With AM05, we obtain for β-Ge3N4 [P63/m] a calculated lowest direct bandgap of 2.23 eV.

With vdW-DF2, we obtain for ceria (CeO2) [Fm-3m] an average volume per atom of 14.5 Å^3/atom. When it is measured, the volume is 13.20 Å³/atom (diffraction).

With rev-vdW-DF2, we obtain for BaMnO3 [P63mc] an average volume per atom of 13.4 Å^3/atom. Experimentally, BaMnO3 (P63/mmc) has a volume of 13.03 Å³/atom (diffraction).

Calculations on ZnTe [F-43m] with B3LYP yield a compression modulus of 41 GPa. In the lab, it shows a bulk modulus of 51 GPa.

Calculations on face-centered cubic Ir with AM05 yield a magnetic moment per atom of 0.00 μB per atom.

Calculations on double perovskite Ca2InNbO6 with revPBE yield an electronic part of the relative permittivity (εel) of 4.80.

Calculations on tetragonal Sr2CuO2Br2 [I4/mmm] with r2SCAN+U+rVV10 yield a spin moment per Cu atom of 0.58 μB.

Calculations on Heusler Mn2VGa [Fm-3m] with PBE0 yield a spin moment per Mn atom of 3.94 μB and a spin moment per V atom of 2.48 μB. Experiment gives Mn2VGa (Fm-3m) an ordered moment of -1.28 μB (for Mn, 295 K, neutron diffraction at room temperature) and an ordered moment of 0.71 μB (for V, 295 K, neutron diffraction at room temperature).

With HSE06 hybrid DFT, we obtain for chalcopyrite AgInSe2 [I-42d] an average volume per atom of 28.2 Å^3/atom. In the lab, AgInSe2 (I-42d) shows a volume of 27.27 Å³/atom (diffraction).

Calculations on α-Sb5O7I with BEEF-vdW yield a ΔHf of -1.23 eV per atom.

Calculations on CoSn-type RhPb with revPBE yield a ΔHf of -0.06 eV per atom. In experiments on it, the formation enthalpy is -33 kJ/mol, or -0.171 eV/atom (high-temperature direct synthesis calorimetry).

Calculations on orthorhombic ZnSb with B3LYP yield an a of 6.406 Å, a b lattice parameter of 7.892 Å and a cell length c of 8.327 Å. As measured, ZnSb (Pbca) has a = 6.218, b = 7.741, c = 8.115 Å (diffraction, on the paper's own axes).